[PET-OMat-S (machine-learned potential)] Rh2P (No. 62) (remark: without LO-TO splitting): top optical phonon = 408 cm⁻¹
[MACE-MPA-0 (machine-learned potential)] ZnMg3O4 (No. 65), -3% (001) biaxial strain, out-of-plane dimension fixed (remark: without LO-TO splitting): top optical phonon = 580 cm⁻¹
[SevenNet-l3i5 (machine-learned potential)] RbKCd2F6 (Fm-3m) (remark: without LO-TO splitting): top optical phonon = 476 cm⁻¹
[PET-OMAD-S (machine-learned potential)] BeCd2Se3 (No. 156) (remark: without LO-TO splitting): top optical phonon = 517 cm⁻¹
[DFT-PBEsol] α-Al2O3 (No. 167), P = 15 GPa (remark: without LO-TO splitting): top optical phonon = 803 cm⁻¹ [lab value: Al2O3 (corundum, R-3c) at ambient pressure: highest zone-centre phonon = 751 cm⁻¹ (ceramic, Raman backscattering)]
[DFT-PBE] ZnMg3Se4 (No. 8) (remark: without LO-TO splitting): top optical phonon = 310 cm⁻¹
[MACE-MPA-0 (machine-learned potential)] Sn4SiGe5 (Imm2) (remark: without LO-TO splitting): top optical phonon = 308 cm⁻¹
[DFT-PBEsol] GeSiO4 (No. 65), uniaxial [001] strain of -2.4% (remark: without LO-TO splitting): top optical phonon = 878 cm⁻¹
[PBE+D3(BJ)] B2NP (No. 187) (remark: without LO-TO splitting): top optical phonon = 1349 cm⁻¹
[DFT-PBEsol] TaSiC2 (P3m1) (remark: without LO-TO splitting): top optical phonon = 731 cm⁻¹
[WC] BaKI3 (No. 148) (remark: without LO-TO splitting): top optical phonon = 110 cm⁻¹
[DFT-PBEsol] Sr4SeS3 (No. 221) (remark: without LO-TO splitting): top optical phonon = 200 cm⁻¹
[SevenNet-l3i5 (machine-learned potential)] Ru2BaSrO6 (No. 121) (remark: without LO-TO splitting): top optical phonon = 547 cm⁻¹
[PET-OMAD-S (machine-learned potential)] ZrZnH6 (No. 166) (remark: without LO-TO splitting): top optical phonon = 1238 cm⁻¹
[DFT-PBEsol] tiemannite (HgSe), +4.5% (001) biaxial strain, out-of-plane dimension fixed (remark: without LO-TO splitting): top optical phonon = 99 cm⁻¹ [lab value: unstrained HgSe (F-43m): highest zone-centre phonon = 132 cm⁻¹ (far-infrared reflectivity)]
[PET-OMat-S (machine-learned potential)] Ga4AsSb3 (P-43m) (remark: without LO-TO splitting): top optical phonon = 221 cm⁻¹